{"compound": "AlCu", "space_group": "P-6m2", "system": "+2% uniaxial strain along [1-100]", "method": "GGA-PBE", "minimum optical phonon frequency ω_min at the Γ point (imaginary modes negative) [1/cm]": 168.1}
{"compound": "VReSTe3", "space_group": "P3m1", "system": "on the lattice of WReSTe3", "method": "r²SCAN", "electronic DOS in a window of about ±0.2 eV centered on the Fermi energy [states/eV per atom]": 0.637, "spin polarisation in the vicinity of the Fermi level [%]": -15.22, "maximum spin magnetic moment on a single atom [μ_B]": 0.721}
{"compound": "Pb2HfTiO6", "space_group": "Fm-3m", "system": "+0.75% (001) biaxial strain", "method": "PBE+U", "total energy per atom referenced to zero strain [meV per atom]": 1.534, "mean in-plane normal stress in the tension-positive convention [GPa]": 2.402}
{"compound": "Ca4PNbS8", "space_group": "C2/m", "method": "revPBE", "remark": "doubtful: it includes the strain energy of another functional's geometry", "E_f [eV atom⁻¹]": -1.3}
{"compound": "Ga5P3As2", "space_group": "R3m", "system": "-1.5% (0001) biaxial strain", "method": "GGA-PBE", "average volume per atom [Å3/atom]": 21}
{"compound": "NbWS4", "space_group": "Cm", "method": "GFN1-xTB (tight binding)", "electronic DOS in a window of about ±0.2 eV centered on the Fermi energy [states/eV per atom]": 0.711, "isotropic shear modulus μ (Hill approximation) [GPa]": 23.43, "aggregate Young's modulus Y (VRH) [GPa]": 61.84}
{"compound": "Ag3SnP7", "space_group": "P21/m", "method": "r²SCAN", "harmonic mean of the directional hole effective masses [m0]": 0.573}
{"compound": "SnTiSe4", "space_group": "P-3m1", "method": "r2SCAN+D3(BJ)", "ρ [g cm⁻³]": 5.514, "nearest-neighbor distance averaged over all atoms [Å]": 2.632, "length of lattice vector a [Å]": 3.700, "lattice parameter c [Å]": 12.25, "mean bond length between the Ti site and its 6 nearest neighbours [Å]": 2.585}
{"compound": "In2HfTaSi2", "space_group": "P-3m1", "method": "SevenNet-0 (machine-learned potential)", "remark": "without LO-TO splitting", "ω_max(Γ) [1/cm]": 211}
{"compound": "CsMn2P2", "space_group": "I4/mmm", "method": "r²SCAN", "total magnetic moment per atom [μB/atom]": 0.9}
{"compound": "antifluorite Mg2Sn", "method": "GGA-PBE", "electronic DOS in a window of about ±0.2 eV centered on the Fermi energy [states/eV per atom]": 0.086}
{"compound": "Na2PdC2", "space_group": "P-3m1", "system": "at 2.5 GPa", "method": "rSCAN", "average volume per atom [Å3/atom]": 17}
{"compound": "Li2DyIn", "space_group": "Fm-3m", "method": "r2SCAN+rVV10", "spin polarisation in the vicinity of the Fermi level [%]": -88.35, "maximum spin magnetic moment on a single atom [μ_B]": 4.512}
{"compound": "Na2Zn2O3", "space_group": "P43212", "system": "+2% (100) biaxial strain", "experiment": "unstrained Na2Zn2O3 (P21/c): volume = 12.91 Å³/atom (diffraction)", "method": "GGA-PBEsol", "average volume per atom [Å3/atom]": 13}
{"compound": "Sc2GaN3", "space_group": "Immm", "system": "at 20 GPa", "method": "PET-OMat-S+D3(BJ) (machine-learned potential)", "average volume per atom [Å3/atom]": 10}
{"compound": "Cu8O2SeS", "space_group": "F-43m", "system": "-3% biaxial strain in the (001) plane", "method": "rev-vdW-DF2", "harmonic mean of the directional hole effective masses [m0]": 0.362}